Ga3IrSe3 (space group Pmn21) by r²SCAN+rVV10 → formation energy per atom -0.6 eV/atom
BaPd4Sn2 (space group I4/mcm) by GGA-PBE → V/N 21 Å^3/atom
BiSeI (bismuth selenoiodide) (space group P3m1) by HSE06+D3 → calculated energy gap 1.9 eV [measured: BiSeI (Pnma): optical gap 1.3 eV (light polarised E parallel to c)]
B4H4S6 (space group P1) by r²SCAN+D4 → calculated energy gap 2.9 eV
LiSiON (space group Cc) by HSE06 hybrid DFT → formation energy per atom -1.8 eV/atom
perovskite O3RuY by r2SCAN meta-GGA → calculated energy gap 0.3 eV [measured: band gap 0.07 eV (temperature dependence of resistivity)]
HTe2V (space group P63/mmc) by r²SCAN+rVV10 → mass density 6.66 g/cm^3, ΔE vs. competing phases 111 meV/atom, cohesive energy of the solid 3.37 eV/atom
CrFeO6Sr2 (space group I4mm) by r²SCAN+U → mass density 5.41 g/cm^3, ΔE vs. competing phases 65 meV/atom
IrZr3 (space group Pm-3n) by r2SCAN meta-GGA → mass density 9.80 g/cm^3, ΔE vs. competing phases 106 meV/atom, cohesive energy of the solid 6.52 eV/atom, electronic DOS g(E_F) 1.20 per eV per atom
LiRhSi (space group P4/nmm) by r2SCAN meta-GGA → mass density 4.74 g/cm^3, cohesive energy of the solid 4.59 eV/atom, electronic DOS g(E_F) 0.19 per eV per atom
Bi2Mn2Te5 (space group P-3m1) by r²SCAN+rVV10 → calculated energy gap 0.9 eV
ClH2P (space group Pnma) by r²SCAN+D4 → V/N 17 Å^3/atom
TcH (space group P63/mmc) by r2SCAN meta-GGA → formation energy per atom -0.1 eV/atom
Li2MoO3 (lithium molybdate(IV)) (space group C2/m) by r²SCAN+U → magnetization M 0.0 μB/atom
Bi2Br3F3 (space group P21), no spin by GGA-PBE → formation energy per atom -1.5 eV/atom
Br3IV2 (space group Pc) by r2SCAN meta-GGA → V/N 27 Å^3/atom